{"compound": "NbZn2 intermetallic", "space_group": "Fd-3m", "method": "SevenNet-l3i5 (machine-learned potential)", "Hill-averaged shear modulus GH [GPa]": 56.35, "E_Hill [GPa]": 149.9, "elastic modulus C11 [GPa]": 233.8, "elastic modulus C12 [GPa]": 103.8, "elastic modulus C44 [GPa]": 51.23, "Poisson's ratio (Hill)": 0.330}
{"compound": "PbSi5Ge4C2", "space_group": "Cm", "system": "+0.5% biaxial strain in the (001) plane", "method": "LDA", "DOS near EF (about ±0.4 eV) [states/eV per atom]": 0.114}
{"compound": "fcc cobalt", "method": "SCAN", "atomic volume [Å3/atom]": 10.8, "experiment": "volume = 11.13 Å³/atom (291 K, diffraction)"}
{"compound": "BaSrBi4O12", "space_group": "P2/m", "method": "MACE-MPA-0+D3(BJ) (machine-learned potential)", "Hill-averaged shear modulus GH [GPa]": 27.46, "E_Hill [GPa]": 72.12, "Poisson's ratio (Hill)": 0.313, "longitudinal sound velocity vl (polycrystalline) [km s⁻¹]": 3.873, "polycrystalline transverse sound velocity [km s⁻¹]": 2.020, "Debye temperature from elastic wave velocities [K]": 260.8}
{"compound": "yttrium ruthenium vanadium oxide YRu2VO7", "space_group": "C2/c", "method": "r²SCAN", "largest atomic spin magnetic moment [Bohr magnetons]": 1.880}
{"compound": "MnTa2Fe", "space_group": "P4/mmm", "method": "PBE", "DOS near EF (about ±0.2 eV) [states/eV per atom]": 0.635, "mean Fermi speed [10⁵ m/s]": 3.700, "near-EF spin polarization [%]": 56.38, "largest atomic spin magnetic moment [Bohr magnetons]": 0.922}
{"compound": "barium tin lead oxide BaSnPb2O6", "space_group": "P4/mmm", "system": "on the lattice of BaSnZr2O6", "method": "PBEsol", "remark": "doubtful", "DOS near EF (about ±0.2 eV) [states/eV per atom]": 0.069}
{"compound": "Ti3Ag", "space_group": "Pm-3m", "system": "-2% biaxial strain in the (001) plane", "method": "EAM (force field)", "atomic volume [Å3/atom]": 17.8, "experiment": "unstrained Ti3Ag (P4/mmm): volume = 17.31 Å³/atom (diffraction)"}
{"compound": "tungsten molybdenum rhenium telluride W2MoReTe8", "space_group": "Pm", "system": "at 4 GPa", "method": "PBE+D3(BJ)", "calculated bandgap energy [eV]": 0.00}
{"compound": "Al2PAs", "space_group": "P3m1", "method": "PBE", "atomic volume [Å3/atom]": 22.2}
{"compound": "Bi3NiO6", "space_group": "P31c", "method": "r²SCAN", "largest atomic spin magnetic moment [Bohr magnetons]": 1.670}
{"compound": "GdRh2Cu2Ga8 intermetallic", "space_group": "Fmmm", "method": "PBE+U", "net magnetization [μB/atom]": 0.00}
{"compound": "zirconium titanium nitride ZrTi5N6", "space_group": "C2/m", "method": "PBE+SOC", "DOS near EF (about ±0.4 eV) [states/eV per atom]": 0.426}
{"compound": "MAX-phase Mo2GaC", "method": "PBEsol", "DOS near EF (about ±0.2 eV) [states/eV per atom]": 0.565}
{"compound": "titanium tantalum niobium carbide Ti3Ta2Nb3C4", "space_group": "P3m1", "system": "+3.6% biaxial strain in the (0001) plane", "method": "vdW-DF2", "DOS near EF (about ±0.4 eV) [states/eV per atom]": 0.779}
{"compound": "ordered Ga0.25Al0.75N", "space_group": "Cm", "system": "-1% biaxial strain in the (001) plane", "method": "HSE06@PBE", "calculated minimum direct energy gap [eV]": 4.959, "experiment": "Ga0.25Al0.75N (alloy, wurtzite, P63mc): band gap = 5.25 eV (film, 300 K, deep-UV photoluminescence)"}